Calculated properties

* orthorhombic K2AuSb (Cmcm): r2SCAN+rVV10 atomic volume 32.9 Å³/atom
* tetragonal BaNiN (P4/mmm): r2SCAN atomic volume 19.5 Å³/atom [experimental value: BaNiN (Pnma): volume 19.89 Å³/atom (diffraction)]
* monoclinic Mn(SO4)(OH)·2H2O (P21/c): r2SCAN+U+rVV10 atomic volume 9.0 Å³/atom
* tetragonal Sc5InGe2 (I4/mcm): r2SCAN atomic volume 21.5 Å³/atom
* CsRb2CeF6 (P21/c): r2SCAN+U atomic volume 23.4 Å³/atom
* tetragonal NaAgGa2O4 (I-4): r2SCAN atomic volume 13.2 Å³/atom
* monoclinic Li2CrUS4 (P2/m): r2SCAN atomic volume 18.8 Å³/atom
* orthorhombic Ca2PdPt2 (Immm): r2SCAN atomic volume 20.9 Å³/atom
* monoclinic LiAuI4 (P21/c): r2SCAN+rVV10 atomic volume 33.2 Å³/atom [experimental value: volume 33.09 Å³/atom (diffraction)]
* monoclinic SrCaGeS4 (P21/m): r2SCAN atomic volume 24.3 Å³/atom
* rhombohedral Pr7SiBr12 (R-3): r2SCAN+rVV10 atomic volume 33.4 Å³/atom
* monoclinic K4Si(P2S6)2 (C2/c): r2SCAN+rVV10 atomic volume 25.2 Å³/atom
* K2Ga2O(PO4)2 (P-1): r2SCAN atomic volume 14.8 Å³/atom
* tetragonal HfTi4Zn5 (P4/mmm): r2SCAN atomic volume 15.7 Å³/atom
* monoclinic Li2Ni(CO3)2 (P21/c): r2SCAN+U atomic volume 10.0 Å³/atom
* monoclinic Li4GeIrO6 (C2): r2SCAN atomic volume 8.8 Å³/atom